DFT results

Within r²SCAN, cubic AuGa intermetallic (Pm-3m) is found to have an average volume per atom of 17.5 Å³/atom. As measured, AuGa (Pnma) has a volume of 17.14 Å³/atom (diffraction). orthorhombic lithium iron nitride Li17Fe6N12 (I222) was studied in r²SCAN, where its average volume per atom equals 9.3 Å³/atom. Within r²SCAN+rVV10, Al2TiO5 (Amm2) is found to have an average volume per atom of 10.2 Å³/atom. Within r²SCAN, tetragonal FeCuCa2O3S (P4/nmm) is found to have an average volume per atom of 13.5 Å³/atom. rocksalt AgBr (Fm-3m) was studied in r²SCAN+rVV10, where its average volume per atom equals 23.6 Å³/atom. In experiments on it, the volume is 24.04 Å³/atom (diffraction). Within r²SCAN, hexagonal lithium rhenium oxide LiReO4 (P6_3mc) is found to have an average volume per atom of 25.0 Å³/atom. As measured, LiReO4 (P-1) has a volume of 14.47 Å³/atom (diffraction). Within PBE, Ta2W2O11 (R-3m) is found to have an average volume per atom of 16.7 Å³/atom. cubic Ti2NbAl intermetallic (Fm-3m) was studied in r²SCAN, where its average volume per atom equals 16.7 Å³/atom.